r²SCAN run on monoclinic AgAuS₂ (C2/m) finished: K0 = 33 GPa
r2SCAN's bands fitted to HSE06's (with spin-orbit coupling) run on rhombohedral S₃Sb₄Te₃ (R3m) finished: Eg used (HSE06+SOC) = 0.23 eV
r2SCAN+U run on tetragonal AlCa₂FeO₃P (P4/nmm) finished: minimum optical phonon frequency at q = 0 = 85 1/cm
r2SCAN+rVV10 run on rhombohedral Ca₄S₃Te (R3m) finished: crystallographic density Dx = 2.38 g/cm^3, formation energy with respect to competing phases = 377 meV per atom, atomisation energy per atom = 4.54 eV per atom
anisotropic Eliashberg theory in r2SCAN run on Sc2InSe (P63/mmc) finished: anisotropic Eliashberg Tc with the r2SCAN functional (incl. SOC correction, if any) = 1.8 K
r2SCAN+U run on Fe23O25 (P-1) finished: K0 = 170 GPa; vs measured: Fe0.92O (alloy, rock-salt (B1), Fm-3m): bulk modulus = 147 GPa (298 K, isothermal, pressure derivative fixed at 4, diamond-anvil x-ray diffraction)
r²SCAN run on rhombohedral N₅Zr₈ (R3̄m), spin-orbit: if heavy finished: 300 K resistivity of 8-nm-wide square nanowires from r2SCAN, corrected for spin-orbit interaction where applicable = 56.2 micro-ohm cm
r²SCAN run on orthorhombic AlNi₂Sc₆ (Immm) finished: volume = 19.8 Å³/atom
phonons alone in r2SCAN, at 300 K run on orthorhombic AlY₄Zn₃ (Pmmm) finished: conduction-electron mean free path at 300 K calculated with r2SCAN plus any correction for spin-orbit interaction = 4.5 nm, phonon-limited electrical resistivity at 300 K (r2SCAN, including any spin-orbit correction) = 39.78 micro-ohm cm
HSE06 run on tetragonal Ba₄Hf₃O₁₀ (I4/mmm) finished: calculated electronic band gap = 5.21 eV
r²SCAN run on rhombohedral Ca₃LiO₆Os (R3̄c) finished: volume = 12.1 Å³/atom; vs measured: volume = 12.17 Å³/atom (290 K, diffraction)
r2SCAN+U run on wolframite-type MnMoO4 (P2/c) finished: Debye velocity vD = 3.06 km s⁻¹, maximum speed of sound in any direction = 7.24 km s⁻¹, speed of the slowest acoustic mode in its slowest direction = 1.33 km s⁻¹, Zac (polycrystalline) = 30.8 MRayl, Cahill's glass limit of the phonon thermal conductivity at 300 K = 1.07 W m-1 K-1
HSE06 run on BaPbTeO6 (P312) finished: HSE06 BTE lattice thermal conductivity κL in the best-conducting direction at 300 K = 5.11 W m-1 K-1
r²SCAN run on monoclinic Au₂La₅ (C2/c) finished: intraband plasma energy at the r2SCAN level = 1.90 eV, electrical resistivity of a square nanowire 8 nm wide at 300 K (r2SCAN) = 264.7 micro-ohm cm, electrical resistivity due to phonon scattering at 77 K, calculated with Ziman's formula and the r2SCAN functional = 61.24 micro-ohm cm, r2SCAN Drude scattering time τ at 300 K = 5.2 fs, phonon-limited temperature coefficient of resistivity α (r2SCAN, 300 K) = 0.338 % per K, resistivity anisotropy ρ_max/ρ_min = 1.23
r²SCAN run on Fe8Al (I4/mmm) finished: crystallographic density Dx = 7.32 g/cm^3, formation energy with respect to competing phases = 28 meV per atom, atomisation energy per atom = 4.61 eV per atom, D(EF) = 0.62 per eV per atom
r²SCAN run on orthorhombic B₂HoRu₂(010) (Fddd) finished: γ_surf = 2.17 J/m²
the Hubbard-I limit (on PBEsol, with multiplets scaled to measurement) run on monoclinic Ce₅Nb₂O₁₂ (C2/m) finished: valency of the f-element ion within the Hubbard-I approximation = 3, valence-band-to-f charge-transfer energy in the Hubbard-I approximation = 7.0 eV
Meep, on r2SCAN run on hexagonal InS₂Ta (P6̄m2) finished: WGP extinction ratio at 248 nm = 46.9 dB, transmittance of the wire-grid polariser at a wavelength of 248 nm = 42 %
r²SCAN run on monoclinic BiMg₂O₄ (C2/m) finished: formation energy = -2.04 eV per atom
r²SCAN run on rhombohedral Ir₃Y (R3̄m) finished: magnetization M = 0.00 Bohr magnetons per atom
r2SCAN+rVV10 run on Pt7Cu5 (Pmm2) finished: K0 = 233 GPa
r2SCAN+rVV10 run on orthorhombic CaSi₂Y (Amm2) finished: magnetization M = 0.00 Bohr magnetons per atom
r2SCAN+rVV10 run on monoclinic Hg₃Se₂Te(101) (Cc) finished: γ_surf = 0.29 J/m²
Boltzmann equation in r2SCAN run on EuB2S4 (P21/c) (remark: without scattering by spins) finished: ratio of maximum to minimum directional lattice thermal conductivity at 300 K from the Boltzmann transport equation with the r2SCAN functional = 2.01, worst-direction phonon thermal conductivity kph at 300 K (Boltzmann transport, r2SCAN) = 1.46 W m-1 K-1, average lattice thermal conductivity at 300 K (r2SCAN) = 2.15 W m-1 K-1